DFT results

monoclinic WO3 [P2_1/c, #14], uniaxially strained by -2% along [100]
functional: hybrid DFT (HSE06)
remark: doubtful: the cell isn't fully relaxed
calculated E_gap: 3.0 eV
expt.: unstrained WO3 (monoclinic, P21/c): band gap 2.8 eV

SnPt2S4Se2 [P3m1, #156], uniaxially strained by -3% along [1-100]
functional: DD-PBE0
calculated E_gap: 0.8 eV

TiIrGe [P-6m2], +1.5% uniaxial strain along [0001], other dimensions held
functional: WC
calculated E_gap: 0.0 eV
expt.: unstrained TiIrGe (Pnma): band gap 0 eV (a metal, no gap)

Mg2B [P-3m1, #164]
functional: r2SCAN+SOC
calculated E_gap: 0.0 eV

BiGaO3 [Pcca, #54], uniaxially strained by +2.4% along [001]
functional: DFT-LDA
calculated E_gap: 1.9 eV

Ba2SrCl6 [P-62m, #189]
functional: hybrid DFT (HSE06)
calculated E_gap: 5.7 eV

GaAlN2 [R-3m, #166], uniaxially strained by +2.25% along [0001]
functional: B1WC
calculated E_gap: 3.0 eV

Li2O [P4_2/mnm, #136], uniaxially strained by +1.5% along [100]
functional: hybrid DFT (HSE06)
calculated E_gap: 5.2 eV
expt.: unstrained Li2O (Fm-3m): band gap 8.0 eV

ZrRuIrAl [Imm2, #44]
functional: hybrid DFT (HSE06)
calculated E_gap: 0.7 eV

Zr2Pt2S2Te5Se [Cm]
functional: HSE06+D3(BJ)
calculated E_gap: 0.0 eV

BaS2 [Immm], +1.2% biaxial strain in the (010) plane
functional: DFT (r2SCAN)
calculated E_gap: 1.3 eV
expt.: BaS2 (C2/c): band gap 2.72 eV (nanostructure, diffuse reflectance)

ZrTiSnS6 [P3m1], -1% uniaxial strain along [11-20]
functional: TPSSh
calculated E_gap: 1.1 eV

3C-AlN, uniaxially strained by -0.5% along [111]
functional: sX-LDA
calculated E_gap: 4.3 eV
expt.: unstrained AlN (zincblende, F-43m): band gap 5.34 eV

rhombohedral LaFeO3 [R-3c]
functional: vdW-DF2
calculated E_gap: 0.0 eV

KInS [P2_1/m, #11]
functional: r2SCAN+rVV10+SOC
calculated E_gap: 1.1 eV

Al7P2As3Sb2 [R3m], +1.5% biaxial strain in the (10-10) plane
functional: PBEsol+D3(BJ)
remark: doubtful: the gap is so narrow that the bands may be crossed or inverted
calculated E_gap: 0.1 eV

SrO3 [Aea2, #41]
functional: hybrid DFT (HSE06)
calculated E_gap: 4.5 eV

Pt3SSe2Te3 [P3m1, #156]
functional: HSE06+D3(BJ)
calculated E_gap: 0.0 eV

Ca2FeCo3Si2P2 [C2, #5], +2.4% (001) biaxial strain, out-of-plane dimension fixed
functional: DFT (PBEsol)
calculated E_gap: 0.0 eV

VW [Pm-3m, #221], SL with (m, n) = (1, 1)
functional: rev-vdW-DF2
calculated E_gap: 0.0 eV

CuScCl4 [I-4, #82]
functional: hybrid DFT (HSE06)
calculated E_gap: 4.0 eV

Ru2SiGe3 [P3m1]
functional: DFT (PBEsol)
calculated E_gap: 0.0 eV

Zn5Se4Te [R3m]
functional: hybrid DFT (HSE06)
calculated E_gap: 1.5 eV

Rb4SeTe [R-3m, #166]
functional: DFT (r2SCAN)
calculated E_gap: 2.2 eV